DFT results

Calculations on LiCu2AlP2 (space group Ibam) with vdW-DF3-opt2 yield a magnetic moment of 0.00 μB per atom. Calculations on beta-TeO2 (space group Pbca) with DFT-r2SCAN yield an electronic part of the relative permittivity at the r²SCAN level of 4.55. Experimentally, TeO2 (alpha, tetragonal paratellurite, P41212) has an electronic permittivity of 5.38 (single crystal, along c, 300 K, FT-IR reflectance).